First-principles data

Within r2SCAN+U, EuGdCuO4 in I4mm, no. 107 is found to have a largest local moment of 6.84 Bohr magnetons, a saturation magnetization of 0.00 T and an energy by which FM order is favored over the best competing order of -58 meV per magnetic atom.

MnPtO4 in I4_1md, no. 109 was studied in r2SCAN, where its largest local moment equals 2.40 Bohr magnetons, its saturation magnetization equals 0.00 T and its energy by which FM order is favored over the best competing order equals -30 meV per magnetic atom.

BiTi8O7 in Cmmm, no. 65 was studied in r2SCAN (remark: the magnetic order is undecided), where its largest local moment equals 0.33 Bohr magnetons, its saturation magnetization equals 0.00 T, its absolute value of the spin polarization at EF equals 0.00 % and its energy by which FM order is favored over the best competing order equals -1 meV per magnetic atom.

Ba2TbWO6 in Fm-3m, no. 225 was studied in r2SCAN (remark: 4f moments left out; the magnetic order is undecided), where its largest local moment equals 0.24 Bohr magnetons, its saturation magnetization equals 0.00 T and its energy by which FM order is favored over the best competing order equals -1 meV per magnetic atom.

Cs2NiCl5 in P4/mmm, no. 123 was studied in r2SCANh, where its largest local moment equals 0.98 Bohr magnetons, its saturation magnetization equals 0.00 T and its energy by which FM order is favored over the best competing order equals -98 meV per magnetic atom.

LiNb8O10 in I4_1/amd, no. 141 was studied in r2SCANh, where its largest local moment equals 0.21 Bohr magnetons and its saturation magnetization equals 0.00 T.

Ni2Mn3O8 in C2/m was studied in r2SCAN+U+rVV10, where its largest local moment equals 2.58 Bohr magnetons, its saturation magnetization equals 0.46 T and its energy by which FM order is favored over the best competing order equals -56 meV per magnetic atom.

Within r2SCAN, V3InN in Pm-3m is found to have a largest local moment of 1.27 Bohr magnetons, a saturation magnetization of 0.00 T, an absolute value of the spin polarization at EF of 0.00 % and an energy by which FM order is favored over the best competing order of -63 meV per magnetic atom.

Dy2Fe5B4 in Fmmm, no. 69 was studied in r2SCAN (remark: 4f moments left out; the magnetic order is undecided), where its largest local moment equals 2.28 Bohr magnetons, its saturation magnetization equals 0.45 T, its absolute value of the spin polarization at EF equals 12 % and its energy by which FM order is favored over the best competing order equals 3 meV per magnetic atom.

Within r2SCAN, Fe7Ni2 in C2/m is found to have a largest local moment of 2.98 Bohr magnetons, a saturation magnetization of 2.37 T, an absolute value of the spin polarization at EF of 65 % and an energy by which FM order is favored over the best competing order of 133 meV per magnetic atom.

Ca2Mn3O8 in C2/m, no. 12 was studied in r2SCAN, where its largest local moment equals 2.51 Bohr magnetons, its saturation magnetization equals 0.00 T and its energy by which FM order is favored over the best competing order equals -11 meV per magnetic atom. As measured, Ca2Mn3O8 (C2/m) has an ordered moment of 2 μB (for Mn, 4 K, neutron powder diffraction).

Within r2SCAN+U, NiFeNbO4F2 in Pm is found to have a largest local moment of 3.93 Bohr magnetons, a saturation magnetization of 0.00 T and an energy by which FM order is favored over the best competing order of -36 meV per magnetic atom.